monoclinic CsF7GaMn in C2 was studied in r²SCANh, where its magnetic moment per atom equals 0.40 Bohr magnetons per atom. CaGe2As2 in R-3m was studied in r2SCAN, where its cell volume per atom equals 22.5 A^3/atom. Within ensemble Monte Carlo (on r²SCAN's valleys corrected by HSE06), rhombohedral AlAsBeTe in R3m (bands: hse06, direction: fastest, kelvin: 300, field: 100, length: 50) is found to have an electron mobility parallel to the electric field (Monte Carlo) of 350 cm²/(V s). hexagonal CuSe2Ta in P6_3mc was studied in r2SCAN, where its formation energy per atom equals -0.60 eV atom⁻¹. Within r²SCAN+rVV10, cubic Cu2S in Pn-3m is found to have a formation energy per atom of -0.08 eV atom⁻¹. In experiments on Cu2S (α), the formation enthalpy is -79.5 kJ/mol (298.15 K). tetragonal CaLiO6TaTi in P4_2/n was studied in r2SCAN, where its shear modulus G equals 119 GPa and its modulus of elasticity in tension equals 287 GPa. Within r²SCAN+rVV10, the (100) surface of Ag2SiSeS2 in Cmc21 is found to have an IP of 5.90 eV. trigonal C7MgSi7 in P3m1 was studied in HSE06, where its p-type Fermi surface complexity factor calculated with the HSE06 hybrid functional equals 4.8, its m_h* in the lightest direction (HSE06) equals 0.39 m_e, its largest principal hole effective mass (HSE06) equals 4.34 m_e, its minimum vertical separation between the two highest valence bands near the VBM (HSE06) equals 0.59 eV, its assured HSE06 complexity factor for holes equals 4.8 and its assured DOS mass m_d* for holes from HSE06 equals 2.84 m_e. LiCa3Mg5P5S in P3m1 was studied in HSE06, where its cell volume per atom equals 21.1 A^3/atom. Mg2MoO4 in Fd-3m (temperature: 300) was studied in r2SCAN, where its r2SCAN BTE 4ph share of heat-carrying phonon scattering at T = 300 K equals 5.2 %, its thermal-conductivity-weighted median phonon mean free path at 300 K from r2SCAN BTE calculations equals 51.3 nm and its relative increase in r²SCAN κ_lat at T = 300 K on removing phonon-isotope scattering equals 2.9 %. Cs2Cu2GeSe4 in Ibam was studied in HSE06, where its cell volume per atom equals 28.1 A^3/atom. tetragonal Rb2Te5Ti in I4/mcm was studied in HSE06, where its calculated minimum direct energy gap equals 1.37 eV. CaLa3Si8 in P6/mmm was studied in PBEsol, where its formation energy per atom equals -0.62 eV atom⁻¹. trigonal PSi in P-3m1 was studied in HSE06, where its calculated minimum direct energy gap equals 2.98 eV and its crystallographic density D_x equals 2.11 g/cm³. When PSi (Cmc21) is measured, the band gap is 1.71 eV and the density is 2.4 g/cm³ (powder). Within r2SCAN, rhombohedral NbO6PbTlZr in R3m is found to have a calculated minimum direct energy gap of 2.54 eV. rhombohedral C3In2Ti5 in R-3m was studied in PBEsol, where its cell volume per atom equals 13.7 A^3/atom. Ag4Ni2TeO7 in C2 was studied in r²SCAN+U, where its shear modulus G equals 22 GPa and its modulus of elasticity in tension equals 60 GPa. Within r2SCAN, tetragonal FeGe7Mn8N16 in I-4 is found to have a magnetic moment per atom of 0.12 Bohr magnetons per atom. Within r2SCAN, tetragonal B4Ba2IrOs3 in P-4m2 is found to have a shear modulus G of 46 GPa and a modulus of elasticity in tension of 120 GPa. MgGa2GeN4 in I-42m (temperature: 300, bands: hse06, carriers: holes, doping: 19) was studied in derived from HSE06 and from r²SCAN's bands fitted to HSE06's (with spin-orbit coupling), where its bandgap calculated with spin–orbit coupling (SOC) equals 3.43 eV. Within r2SCAN, tetragonal B2BaOsRe in I-4m2 is found to have a shear modulus G of 41 GPa and a modulus of elasticity in tension of 109 GPa. Within r2SCAN, cubic B12Th(211) in Fm-3m is found to have a surface energy per unit area of 2.74 J/m². orthorhombic KO5TaTi in Pnma was studied in HSE06, where its cell volume per atom equals 14.2 A^3/atom. triclinic Cs3Hf2KO6 in P-1 was studied in r2SCAN, where its crystallographic density D_x equals 5.97 g/cm³, its energy relative to the most stable decomposition products equals 10 meV per atom and its cohesive energy equals 5.42 eV atom⁻¹.